Calculations on C16H14IN3Te2 in P1 with HSE06+D3(BJ) (remark: doubtful: it includes the strain energy of another functional's geometry) yield a ΔHf of 0.10 eV/atom.

Calculations on Cs2CdSbH in P21/m with TASK yield an average electron effective mass of 0.27 m₀.

With HSE06+D3, we obtain for CB4Cl6O in R3m (+1.5% shear strain between [11-20] and [0001]) a computed minimum direct band gap of 5.472 eV, a strain energy per atom of 0.038 meV atom⁻¹ and a shear stress of 0.035 GPa.

With DFT (r2SCAN), we obtain for ordered In0.4Ga0.6P in Cm (uniaxial strain ε = -1.2% along [010]) a V/N of 22.2 Å³ per atom.

Calculations on ordered ZnGa0.5In0.5 in Pmma with MACE-MPA-0 (machine-learned potential) yield a ΔHf of 0.05 eV/atom.

Calculations on Bi2CN2O2 in P-3m1 with SevenNet-l3i5 (machine-learned potential) yield a C11 of 113.2 GPa, a C12 of 58.89 GPa, a C13 of 81.46 GPa, a C33 of 165.3 GPa and a C44 of -11.68 GPa.

Calculations on SrCu2Ga2 in P4/nmm with MACE-MPA-0 (machine-learned potential) yield a compression modulus of 56 GPa.

With DFT (r2SCAN), we obtain for CaLaAuCd in F-43m a C44 of 22.05 GPa, a polycrystalline Poisson's ratio ν (Hill average) of 0.336, a vL (polycrystal) of 3.267 km/s, an isotropic aggregate VS of 1.624 km/s and a θD from the mean sound velocity of 181.2 K.

With DFT (LDA), we obtain for FeCoMnNi in P2/m (keeping the FeCoPtNi lattice) a net magnetization of 1.51 μB/atom. Measurements on unstrained FeCoMnNi (fcc, Fm-3m) find a saturation moment per atom of 0.19 μB (as-cast, not at 0 K).

Calculations on calcium silicofluoride (CaSiF6) in R-3 (uniaxial strain ε = -1% along [0001]) with DFT (r2SCAN) (remark: doubtful: it relaxed to a cell whose proportions differ from the given one's by over 8%) yield a strong-absorption onset (α = 10 μm⁻¹) of 9.928 eV, a reflectance R at λ = 589 nm of 2.444 %, a refractive index n (λ = 589 nm) of 1.371, an Im(ñ) at 589 nm of 0.000, a refractive index n (λ = 193 nm) of 1.430 and an Im(ñ) at 193 nm of 0.000.

With MACE-MPA-0+D3(BJ) (machine-learned potential), we obtain for GaAs5Se6Te3 in P3m1 a ΔHf of -0.13 eV/atom.

Calculations on IrRhGe4 in P4/mmm (keeping the IrRhSn4 lattice) with rMGGAC yield a DOS near EF (about ±0.2 eV) of 0.454 states/eV per atom.

With DFT (PBEsol), we obtain for V2Mo in P63/mmc a V/N of 13.9 Å³ per atom.

Calculations on Mg2SiTe4 in I-42m with DFT (r2SCAN) yield a C33 of 29.90 GPa, a C44 of 17.44 GPa, a polycrystalline Poisson's ratio ν (Hill average) of 0.314, a vL (polycrystal) of 3.133 km/s, an isotropic aggregate VS of 1.630 km/s and a θD from the mean sound velocity of 166.6 K.

Calculations on Ru6Co4CuNi in P3m1 with DFT (r2SCAN) yield a V/N of 12.4 Å³ per atom.

With DFT (r2SCAN), we obtain for In4Al3As4P3 in R3m (pressurized to 1.5 GPa) an a-axis length of 4.093 Å, a lattice parameter c of 70.47 Å, a density of 4.544 g/cm^3, a mean distance to the closest neighbouring atom of 2.480 Å, a minimum first-shell distance around P of 2.343 Å and a maximum first-shell bond length around phosphorus of 2.554 Å.

With OFR2, we obtain for indium(III) antimonide (InSb) in C2/m a ΔHf of 0.11 eV/atom. In experiments on InSb (F-43m), the formation enthalpy is -30.5 kJ/mol.

Calculations on wurtzite CdO in P63mc with DFT (PBEsol) (remark: without LO-TO splitting) yield a top zone-centre optical mode of 432 cm-1. As measured, CdO (rocksalt, Fm-3m) has a highest zone-centre phonon of 262 cm⁻¹ (infrared measurements).

Calculations on Ra2Sr2SiGe in P-4m2 with HSE12s yield a computed minimum direct band gap of 0.335 eV.

Calculations on TiMnRh2 in P4/mmm with WC (remark: not the ground state) yield a DOS near EF (about ±0.2 eV) of 0.820 states/eV per atom, an avg. Fermi velocity vF of 3.419 10⁵ m/s, a spin polarization around the Fermi energy of 5.49 %, a largest on-site spin moment of 3.291 μB, a MAE (positive for easy axis) of 0.007 meV atom⁻¹ and a MCA energy density (+ easy axis, − easy plane) of 0.085 MJ/m³.

With DFT (r2SCAN), we obtain for Zr3In2S6 in C2/m a DOS near EF (about ±0.4 eV) of 0.390 states/eV per atom.

Calculations on CuAgSbO3 in Pc (pressurized to 2.5 GPa) with DFT (PBEsol) yield a V/N of 12.6 Å³ per atom.

Calculations on Li4SiGeS6 in Cm (+3% (001) biaxial strain) with DFT (PBEsol) yield a V/N of 20.1 Å³ per atom.

Calculations on Y6CoBiSb in P-6 (+1% (10-10) biaxial strain) with optB88-vdW yield a computed E_gap of 0.00 eV.